DFT results

ordered K0.5Na0.5LiSe (P4mm) / DFT-LDA / cell volume per atom: 21 A^3/atom
Au1 Ca2 Zn6 (P-3m1) / hybrid DFT (HSE06) / formation energy per atom: -0.3 eV per atom
AlN (R3m) / DFT (PBEsol) / energy difference ΔE with respect to the wurtzite phase: 13.91 meV per atom
Al1 Cu1 S1 Se1 (Cm) / r2SCAN+SOC / cell volume per atom: 20 A^3/atom
ordered Al0.5Ga0.5As0.5Sb0.5 (Cc) / DFT-LDA (remark: doubtful: it includes the strain energy of another functional's geometry) / formation energy per atom: -0.3 eV per atom
As1 Bi1 Mo1 (Cmc21) / vdW-DF3-opt2 (remark: doubtful: it includes the strain energy of another functional's geometry) / formation energy per atom: 0.2 eV per atom
BaSr2Zn (P4/mmm) / DFT (PBEsol) / bulk elastic modulus: 16 GPa
face-centered cubic silver / DFT (r2SCAN) / electron-phonon mass enhancement parameter λ: 0.141 / conduction-electron mean free path at room temperature: 49.45 nm; vs lab value: electron–phonon coupling constant = 0.11 (tunnelling)
O3 Pb1 Zn1 (R32) / DFT (r2SCAN) / formation energy per atom: -1.2 eV per atom
Au1 Cl2 I1 K4 (P2/m) / HSE06+BSE / binding energy of the lowest zero-momentum exciton: 1.274 eV / spectral position of the lowest-energy bright exciton: 2.411 eV
ordered ZrGe0.5Si0.5O4 (C2/m) / DFT (r2SCAN) / density: 5.320 g/cm^3 / average nearest-neighbor distance: 1.869 Å / cell parameter a: 9.213 Å / cell parameter along the b axis: 6.030 Å / cell parameter along the c axis: 4.621 Å / conventional-cell β: 91.44 deg
Al1 Au1 Pt2 (P4/mmm), with the lattice vectors of Pt2CuAl / DFT (r2SCAN) / electronic density of states near the Fermi level (within about 0.2 eV): 0.190 states/eV per atom
Al6 As2 P1 Sb3 (P3m1) / PET-OMat-S (machine-learned potential) / bulk elastic modulus: 58 GPa
Ba1 Co2 Si2 (I4/mmm) / DFT (PBEsol) / electronic density of states near the Fermi level (within about 0.2 eV): 0.368 states/eV per atom / G_VRH: 51.33 GPa / Young's modulus E in the Hill approximation: 126.2 GPa / stiffness matrix element C11: 164.2 GPa / stiffness matrix element C12: 60.61 GPa / stiffness matrix element C13: 54.28 GPa
aluminum selenide (Cc) / DFT (r2SCAN) / cell parameter a: 11.82 Å / cell parameter along the b axis: 6.776 Å / cell parameter along the c axis: 7.392 Å / density: 3.811 g/cm^3 / average nearest-neighbor distance: 2.360 Å / conventional-cell β: 121.1 deg; vs lab value: density = 3.91 g/cm³ (monoclinic)
SnSi5C6 (P3m1) / G0W0+BSE / binding energy of the lowest zero-momentum exciton: 0.207 eV / refractive index at λ = 589 nm from the Bethe–Salpeter equation: 2.683
Na1 S1 Tl1 (P4/nmm) / hybrid DFT (HSE06) / calculated band gap: 1.9 eV
Al1 Co1 Li1 V1 (F-43m), biaxial ε∥ = -2.4%, (001) plane / B1WC / calculated min. direct gap: 1.468 eV / E(ε) − E(0): 13.51 meV per atom / half-trace of the in-plane stress tensor (compression negative): -7.857 GPa
Cd3 Se7 Zn4 (R3m), biaxial ε∥ = +2%, (0001) plane / DFT (PBEsol) / calculated min. direct gap: 0.662 eV
GaIn4N5 (Imm2) / TASK / calculated band gap: 0.6 eV; vs lab value: Ga0.2In0.8N (alloy, P63mc): band gap = 0.98 eV (film, 10 K, photoluminescence)
Gd1 O1 Si1 (C2/m) / SevenNet-l3i5 (machine-learned potential) / cell volume per atom: 17 A^3/atom
Pd1 Rh1 (R-3m) / DFT (PBEsol) / basal-plane ρλ: 4.037 10⁻¹⁶ Ω m² / out-of-plane (c-axis) ρλ product: 3.878 10⁻¹⁶ Ω m²
ordered Mg0.4Zn0.6S0.8Se0.2 (I-4m2) / PET-MAD-S 1.6 (machine-learned potential) / stiffness matrix element C44: 34.60 GPa / ν_VRH: 0.320 / polycrystalline P-wave velocity: 5.353 km s⁻¹ / polycrystalline transverse sound velocity: 2.757 km s⁻¹ / elastic Debye temperature θD: 331.0 K
ε-indium monoselenide (P-6m2) / HSE06+D3 / calculated min. direct gap: 1.208 eV; vs lab value: band gap = 1.31 eV (4 K, near-band-edge photoluminescence peak)